Within r2SCAN meta-GGA, Ag2MgSiTe4 in I-42m (remark: without LO-TO splitting) is found to have a highest phonon wavenumber at q = 0 (without LO–TO splitting) of 350 1/cm.
Within DFT (PBEsol), BN in R3m (remark: without LO-TO splitting) is found to have a highest phonon wavenumber at q = 0 (without LO–TO splitting) of 1254 1/cm. When BN (hexagonal, AA' stacking, P63/mmc) is measured, the highest zone-centre phonon is 1366 cm⁻¹ (Raman spectroscopy).
chalcopyrite AlGaN2 (biaxial ε∥ = -2.25%, (001) plane) was studied in DFT (PBEsol) (remark: without LO-TO splitting), where its highest phonon wavenumber at q = 0 (without LO–TO splitting) equals 735 1/cm.
Within DFT (PBEsol), Fe2GaB2 in Cmmm (remark: without LO-TO splitting) is found to have a highest phonon wavenumber at q = 0 (without LO–TO splitting) of 910 1/cm.
Within DFT (PBEsol), Ti2Si3C5 in Imm2 (remark: without LO-TO splitting) is found to have a highest phonon wavenumber at q = 0 (without LO–TO splitting) of 810 1/cm.
Within HSE06 hybrid DFT, VHfSi2C4 in P3m1 (remark: without LO-TO splitting) is found to have a highest phonon wavenumber at q = 0 (without LO–TO splitting) of 906 1/cm.
Within AM05, HgMg3O4 in P-4m2 (remark: without LO-TO splitting) is found to have a highest phonon wavenumber at q = 0 (without LO–TO splitting) of 600 1/cm.
PbMgSSe in P4/mmm (at the lattice parameters of MgCdSSe) was studied in WC (remark: without LO-TO splitting), where its highest phonon wavenumber at q = 0 (without LO–TO splitting) equals 271 1/cm.
Within HSE06 hybrid DFT, RuAsTe in P21/c (under +5.4% shear between [100] and [010]) (remark: without LO-TO splitting) is found to have a highest phonon wavenumber at q = 0 (without LO–TO splitting) of 323 1/cm.
HfTe in I41md was studied in DFT (PBEsol) (remark: without LO-TO splitting), where its highest phonon wavenumber at q = 0 (without LO–TO splitting) equals 190 1/cm.
L12 Pd3V (biaxial ε∥ = +1.6%, (111) plane) was studied in SevenNet-0 (machine-learned potential) (remark: not the ground state; without LO-TO splitting), where its highest phonon wavenumber at q = 0 (without LO–TO splitting) equals 178 1/cm.
GaPdLa in P-6m2 was studied in DFT (PBEsol) (remark: without LO-TO splitting), where its highest phonon wavenumber at q = 0 (without LO–TO splitting) equals 190 1/cm.
Within r2SCAN meta-GGA, ZnIr2Zr in P4/mmm (biaxial ε∥ = -0.75%, (110) plane) (remark: without LO-TO splitting) is found to have a highest phonon wavenumber at q = 0 (without LO–TO splitting) of 228 1/cm.
Within DFT (PBEsol), RhReZr2 in P4/mmm (remark: without LO-TO splitting) is found to have a highest phonon wavenumber at q = 0 (without LO–TO splitting) of 272 1/cm.
Within r2SCAN meta-GGA, InCu4Sc in F-43m (remark: without LO-TO splitting) is found to have a highest phonon wavenumber at q = 0 (without LO–TO splitting) of 305 1/cm.
InAl3Mg2O8 in Cm was studied in r2SCAN meta-GGA (remark: without LO-TO splitting), where its highest phonon wavenumber at q = 0 (without LO–TO splitting) equals 788 1/cm.
Within DFT-LDA, Al5PBi2Sb2 in R3m (remark: without LO-TO splitting) is found to have a highest phonon wavenumber at q = 0 (without LO–TO splitting) of 416 1/cm.
Within DFT (PBEsol), HgSnS2 in R3m (remark: without LO-TO splitting) is found to have a highest phonon wavenumber at q = 0 (without LO–TO splitting) of 294 1/cm.
VTiS3Se in P3m1 was studied in rVV10 (remark: without LO-TO splitting), where its highest phonon wavenumber at q = 0 (without LO–TO splitting) equals 379 1/cm.
Within r2SCAN meta-GGA, Sn3Ag2Sr in P6/mmm (remark: without LO-TO splitting) is found to have a highest phonon wavenumber at q = 0 (without LO–TO splitting) of 159 1/cm.
Within r2SCAN meta-GGA, thortveitite (Sc2Si2O7) in C2/m (-2.4% biaxial strain in the (001) plane) (remark: without LO-TO splitting) is found to have a highest phonon wavenumber at q = 0 (without LO–TO splitting) of 1196 1/cm.
Within HSE06 hybrid DFT, Al3Cu2Ru in P-3m1 (remark: without LO-TO splitting) is found to have a highest phonon wavenumber at q = 0 (without LO–TO splitting) of 328 1/cm.
Within HSE06 hybrid DFT, HfCu2Rb2S4 in C222 (-1.5% axial strain in the [001] direction) (remark: without LO-TO splitting) is found to have a highest phonon wavenumber at q = 0 (without LO–TO splitting) of 390 1/cm.
SnMgPbS3 in Imm2 was studied in r2SCAN meta-GGA (remark: without LO-TO splitting), where its highest phonon wavenumber at q = 0 (without LO–TO splitting) equals 252 1/cm.